Computed values

| Crystal | Space group | System | Functional | Remark | Result | lab value |
|---|---|---|---|---|---|---|
| HoSc7Se2 | Pma2 | - | r2SCAN | - | volume 24.1 Å³ per atom | - |
| Li2Ba2Mg2Al2GeSiN8 | P1 | - | PBEsol ΔSCF, scaled to measurement | - | estimated energy of Ce³⁺'s lowest 4f-5d absorption 2.36 eV | - |
| tausonite (SrTiO$_3$) | - | - | r2SCAN | - | shear modulus 122 GPa; Young's modulus 302 GPa | shear modulus = 115 GPa, Young's modulus = 267 GPa |
| Na$_4$Al$_3$HSi$_3$O$_{14}$ | Cc | (111)-oriented surface | r2SCAN | may be polar | surface energy 1.25 J/m² | - |
| AgIn$_2$GaTe$_3$Se$_2$ | P1 | - | r²SCAN+rVV10 | - | net magnetic moment 0.00 μB per atom | - |
| Y$_3$NiSb$_3$ | P4/nmm | - | PBEsol | - | calculated band gap 0.00 eV | - |
| Mg$_{16}$O$_{15}$ | Pmmm | - | r2SCAN | - | formation energy -2.75 eV per atom | - |
| NaCu$_4$Cd$_2$Ga$_5$ | P4/mbm | - | r2SCAN | - | formation energy -0.04 eV per atom | - |